First-principles data

formula & symmetry & case & theory & remark & result & experiment \\
\hline
WMoO6 & P4/nmm & -0.5% biaxial strain in the (001) plane & SevenNet-l3i5 (machine-learned potential) & - & energy relative to the unstrained cell 0.855 meV/atom; mean in-plane stress, positive in tension -1.868 GPa & - \\
cinnabar CdTe & P3221 & on the lattice of HgTe & r2SCAN meta-GGA & doubtful & bulk modulus 38 GPa & unstrained CdTe (zincblende, F-43m): bulk modulus = 42 GPa \\
Ta2SiTe2 & - & sheet & PET-OMAD-S (machine-learned potential) & - & mean in-plane Young's modulus of the sheet 92.21 N/m & - \\
rock-salt sodium bromide & Fm-3m & +2.4% biaxial strain in the (001) plane & PET-OMat-S+D3(BJ) (machine-learned potential) & without LO-TO splitting & highest zone-center phonon 159 cm-1 & NaBr (Fm-3m): highest zone-centre phonon = 135 cm⁻¹ (film, far-infrared transmission) \\
monoclinic hafnium(IV) oxide & P21/c & -3% uniaxial strain along [001], other dimensions held & GGA-PBEsol & - & uniaxial stress, positive in tension -7.345 GPa & - \\
PbTiN2 & P-6m2 & - & HSE06 hybrid DFT & - & largest spin moment on one atom 0.996 μB & - \\
HfSTe & - & two-dimensional structure, -1% biaxial strain in its plane & GGA-PBE & without LO-TO splitting & highest zone-center phonon 290 cm-1 & - \\
TaSbO5 & Pm & - & MACE-MPA-0 (machine-learned potential) & doubtful & bulk modulus 183 GPa & - \\
MnCoNi6 & P4/mmm & -1.5% uniaxial strain along [001] & GGA-PBE & - & lattice constant a 3.564 Å; lattice constant c 7.008 Å; density 8.691 g/cm³; mean distance to the nearest neighbour 2.483 Å; shortest distance from Mn to its first shell of neighbours 2.520 Å; longest distance from Mn to its first shell of neighbours 2.528 Å & - \\
NaAg2 & Fd-3m & at 2.5 GPa & GGA-PBEsol & - & density of states within about 0.2 eV of the Fermi level 0.264 states/eV per atom; shear modulus (Hill average) 32.24 GPa; Young's modulus (Hill average) 84.08 GPa; elastic constant C11 102.6 GPa; elastic constant C12 55.90 GPa; elastic constant C44 40.00 GPa & - \\
permingeatite (Cu3SbSe4) & - & +1% biaxial strain in the (001) plane & GGA-PBEsol & - & strain normal to the (001) plane -1.397 % & - \\
NaSr3BiO6 & R-3c & +2.4% uniaxial strain along [1-100] & GGA-PBE & - & mean transverse strain -0.603 % & - \\
Cu3Al2S6 & R3 & - & SevenNet-l3i5 (machine-learned potential) & - & elastic constant C44 15.15 GPa; Poisson's ratio (Hill average) 0.330; longitudinal speed of sound in a polycrystal 4.551 km/s; transverse speed of sound in a polycrystal 2.294 km/s; elastic Debye temperature 283.7 K & - \\
ordered Sn0.75Ge0.25Te & Pm-3m & - & GGA-PBE & - & formation energy -0.21 eV/atom & - \\
lonsdaleite elemental silicon & - & +2.4% uniaxial strain along [1-100], other dimensions held & HSE06@PBE & - & calculated smallest direct gap 1.353 eV & unstrained Si (diamond, Fd-3m): smallest direct gap = 3.4 eV (approximate) \\
Ge & P43212 & - & GGA-PBE & - & lattice constant a 6.013 Å; lattice constant c 7.153 Å; density 5.596 g/cm³; mean distance to the nearest neighbour 2.518 Å & a = 5.93, c = 6.98 Å (γ, tP12, metastable, decompressed from β-Ge), density = 5880 kg/m³ (γ, tP12, metastable, decompressed from high pressure) \\